Simulation summary

* PtSe(101) (space group P4₂/m, No. 84), film 9.6 angstroms in thickness: GW (G0W0@r²SCAN) calculated smallest direct gap 0.953 eV
* AlPtSr₂(112̄0) (space group R3m, No. 160), film 10.8 angstroms in thickness: MS-B86bl (remark: doubtful: it includes the strain energy of another functional's geometry) surface energy 0.6 J/m²
* F₁₂NiV₂ (space group P1̄, No. 2), two-dimensional (2D) nanosheet, 1-layer: r²SCAN electron affinity 6.9 eV
* AlBa₂ (space group I4/mmm, No. 139), neutral Ba self-interstitial (Baᵢ), in the aluminum-rich limit, using a cell of 27 atoms: r²SCAN+SOC defect formation energy 1.1 eV
* AgAl (space group I4mm, No. 107), neutral Ag vacancy defect (Vac_{Ag}) (site 4 of 4), in the aluminum-rich limit, using a cell of 24 atoms: PET-MAD-S 1.6 (machine-learned potential) defect formation energy 0.6 eV
* AlLa₂Mg(110) (space group P4/mmm, No. 123), film 8.0 angstroms in thickness: TASK (remark: doubtful: the cells may differ in a second way, such as a distortion that only some of them made, so their differences needn't come from the stated change) work function 2.9 eV
* AlAsIn₂Sb₂(100) (space group I4̄m2, No. 119), film 4.4 angstroms in thickness: r²SCAN ionization potential 5.1 eV
* β-magnesium molybdate, Ti substitutional on Mo (Ti_{Mo}) (site 1 of 2), sublattice concentration 1/4: DD-RSH-CAM (remark: doubtful) calculated widest gap near the Fermi level 5.495 eV [experimental value: MgMoO4 (C2/m): optical gap 4.97 eV (the energy at which the edge's Urbach tails converge, from 100 to 500 K, by optical absorption, on a single crystal)]
* BSi2P (space group I-42d), As substituting for P, 1 in 16: vdW-DF-cx calculated widest gap near the Fermi level 0.280 eV, calculated gap between filled and empty levels 0.280 eV
* MgCdSTe (space group P4/mmm): r²SCAN density of states within about 0.4 eV of the Fermi level 0.105 states/eV per atom
* Ca₂Ge₃Ir₄Zn (space group P4̄m2, No. 115): PBEsol density of states within about 0.4 eV of the Fermi level 0.376 states/eV per atom
* Ag₄Al₅Ca₂ (space group Fmmm, No. 69), Zn substitutional on Al (Zn_{Al}) (site 3 of 3), sublattice concentration 1/15: SG4 (remark: doubtful: it includes the strain energy of another functional's geometry) substitution energy 0.0 eV
* FeRhAl2 (space group P4/mmm), (110) surface, 6.2 Å film: BEEF-vdW work function 4.9 eV
* C₆Hf₅Sc (space group C2/m, No. 12), Nb substitutional on Hf (Nb_{Hf}) (site 1 of 3), sublattice concentration 1/20: HSE12s density of states within about 0.4 eV of the Fermi level 0.172 states/eV per atom
* Au₂Nb₅ (space group I4/mmm, No. 139), neutral O interstitial (Oᵢ), periodic cell with 35 atoms: HSE12 density of states within about 0.4 eV of the Fermi level 0.569 states/eV per atom
* As₂Hf₃Sb₂Zr (space group P3m1, No. 156), neutral As self-interstitial (Asᵢ), vs. pure elements, 32 atoms/cell: r²SCAN defect formation energy 3.2 eV
* As₂CaPd (space group P2₁/m, No. 11), neutral He interstitial (Heᵢ), periodic cell with 32 atoms: r²SCAN density of states within about 0.4 eV of the Fermi level 0.332 states/eV per atom
* GeMn₂Rh₃(010) (space group Cmmm, No. 65), film 19.2 angstroms in thickness: HSE06 density of states within about 0.2 eV of the Fermi level 0.244 states/eV per atom, spin polarisation near the Fermi level 5.74 %, largest spin moment on one atom 4.396 μB
* Ge₉Si₂Sn (space group P4̄m2, No. 115), neutral F interstitial (Fᵢ), vs. pure elements, 48 atoms/cell: vdW-DF2 (remark: doubtful: it includes the strain energy of another functional's geometry) defect formation energy -2.2 eV
* Pd₃Ti (space group I4/mmm, No. 139): rev-vdW-DF2 density of states within about 0.4 eV of the Fermi level 0.647 states/eV per atom
* B₂Co₂Tb(100) (space group I4/mmm, No. 139), film 3.5 angstroms in thickness: PBEsol (remark: not the ground state) net moment 1.4 μB per atom
* Bi₃S₂Sb₃Te₇ (space group P1, No. 1), two-dimensional (2D) nanosheet, 2-layer: r²SCAN+D4 calculated smallest direct gap 0.833 eV
* VO2 (space group I4/m), (100) surface, 15.0 Å film: PBEsol density of states within about 0.2 eV of the Fermi level 0.412 states/eV per atom, spin polarisation near the Fermi level 98.04 %, largest spin moment on one atom 0.994 μB
* Ta2PtAl3 (space group R-3m), neutral N interstitial, 24-atom cell: r²SCAN+D3(BJ)-ATM density of states within about 0.4 eV of the Fermi level 0.348 states/eV per atom